formula; space group; case; theory; remark; result; observed
antifluorite Na2S; Fm-3m, no. 225; -; LDA; -; "Poisson's ratio (Hill) 0.251; aggregate compressional wave velocity VP 5.521 km/s; transverse sound velocity vt of the polycrystalline aggregate 3.185 km/s; Debye temperature from elastic wave velocities 377.1 K"; -
CSi7; Pmm2, no. 25; -; PET-OMat-S (machine-learned potential); -; volume per atom 17 Å³/atom; -
MoSi2-type Ti2Pd; -; -; EAM (force field); -; volume per atom 17 Å³/atom; volume = 16.00 Å³/atom (diffraction)
ZrTiCo2Cu2In2; P-4m2, no. 115; -0.8% (110) biaxial strain; r2SCAN+SOC; -; "N(E) within ~0.2 eV of EF 0.880 states/eV per atom; strain energy per atom 1.025 meV atom⁻¹; avg. in-plane stress (+ = tension) -1.283 GPa"; -
Nb4Ni; Fmmm, no. 69; -; SevenNet-l3i5 (machine-learned potential); doubtful: it relaxed to a cell whose proportions differ from the given one's by over 8%; lowest zone-center optical phonon frequency (negative if imaginary) 63.57 cm-1; -
MnP-type PtGe; Pnma, no. 62; -1.5% (100) biaxial strain; HSE12s+SOC; -; calculated bandgap 0.0 eV; unstrained PtGe (B31, Pnma): band gap = 0 eV (a metal, no gap)
Pd3Ag2AuO6; P2/m, no. 10; -; PBEsol+DMFT; -; "largest screened d-shell local moment in the paramagnetic phase 0.020 μB; maximum instantaneous local moment of a d shell 0.856 μB; QP mass enhancement 1.015"; -
BaRu2P2; I4/mmm, no. 139; -; PET-OMAD-S (machine-learned potential); -; lowest zone-center optical phonon frequency (negative if imaginary) 82.41 cm-1; -
HfSn2O6; P-31m, no. 162; -; r²SCAN; -; "mass per unit volume 7.814 g/cm³; mean NN distance 2.072 Å; length of lattice vector a 5.255 Å; unit cell dimension c 4.549 Å; mean distance between the tin site and the 6 closest atoms 2.067 Å"; -
CsGeSbCl6; P312, no. 149; -; r2SCAN0; -; calculated bandgap 4.9 eV; -
In2SnPb; I-4m2, no. 119; under uniaxial strain of +2% in the [010] direction; r²SCAN; -; "length of lattice vector a 5.037 Å; unit cell dimension c 8.874 Å; mass per unit volume 8.197 g/cm³; mean NN distance 3.356 Å; minimum first-shell distance around In 3.356 Å; longest In bond length in the first coordination shell 3.615 Å"; -
CsRbTeF6; P3, no. 143; -; PET-MAD-S 1.6 (machine-learned potential); -; formation energy -2.7 eV per atom; -
Sc2InGaN4; P3m1, no. 156; under uniaxial strain of +0.8% in the [0001] direction; optB88-vdW; -; calculated minimum direct band gap 1.314 eV; -
Cs5K3S2Se2; Cm, no. 8; under uniaxial strain of +2.4% in the [100] direction; PET-OMat-S (machine-learned potential); -; volume per atom 45 Å³/atom; -
Ga5AlP6; P3m1, no. 156; -; r²SCAN; -; formation energy -0.6 eV per atom; -
PtRhCu2; Fm-3m, no. 225; -; GGA-PBEsol; without LO-TO splitting; highest phonon wavenumber at q = 0 (without LO–TO splitting) 238 cm-1; -
Zn4SSe2Te; I-42m; -; GGA-PBEsol; -; bulk modulus B0 64 GPa; -
Hg3Zn5S5Se3; P3m1, no. 156; -; GGA-PBEsol; -; formation energy -0.5 eV per atom; -
SrIr3B2; P6/mmm, no. 191; -; PET-OMat-S (machine-learned potential); -; lowest zone-center optical phonon frequency (negative if imaginary) 88.02 cm-1; -
PtCoGeSi; Pmn2_1, no. 31; -; GGA-PBEsol; -; "lowest zone-center optical phonon frequency (negative if imaginary) 79.52 cm-1; λe-ph 0.248; electron mean free path (EMFP) at room temperature 9.052 nm"; -
GaAl6Sb4As3; R3m, no. 160; -; SCAN; -; calculated bandgap 0.5 eV; -
LaTi2Si2C; P4/mmm, no. 123; keeping the LaV2Si2C lattice; LAK; -; calculated bandgap 0.0 eV; -
Ba6SrMg2Ca3; Imm2, no. 44; -; LDA; -; calculated bandgap 0.0 eV; -
Al4Sb3As; R-3m, no. 166; at 1.5 GPa; r²SCAN; -; N(E) within ~0.2 eV of EF 0.389 states/eV per atom; -
PoAlGaS4; I-4, no. 82; -; r²SCAN; -; "mean clamped-ion dielectric constant 6.216; zero-frequency electronic refractive index (directional average) 2.493; signed birefringence (nε − nω) -0.409"; -
InGaN2; P3m1; -1% uniaxial strain along [0001]; HSE; -; volume per atom 13 Å³/atom; -
LaCuAl2Ga; I4mm; +3% biaxial strain in the (001) plane, other dimensions held; GGA-PBEsol; without LO-TO splitting; highest phonon wavenumber at q = 0 (without LO–TO splitting) 276 cm-1; -
CoNiAl2; P4/mmm, no. 123; -; HSE; -; calculated bandgap 0.0 eV; -
LaScGa2; P4/mmm; -; HISS; without LO-TO splitting; highest phonon wavenumber at q = 0 (without LO–TO splitting) 209 cm-1; -
Na6OTe2; P-3m1; -; GGA-PBEsol; -; calculated bandgap 1.4 eV; -
Ta3N; P-6m2; -; r²SCAN; -; formation energy -0.5 eV per atom; -
TiSi3Ge4; Pm, no. 6; -; HSE; -; formation energy 0.2 eV per atom; -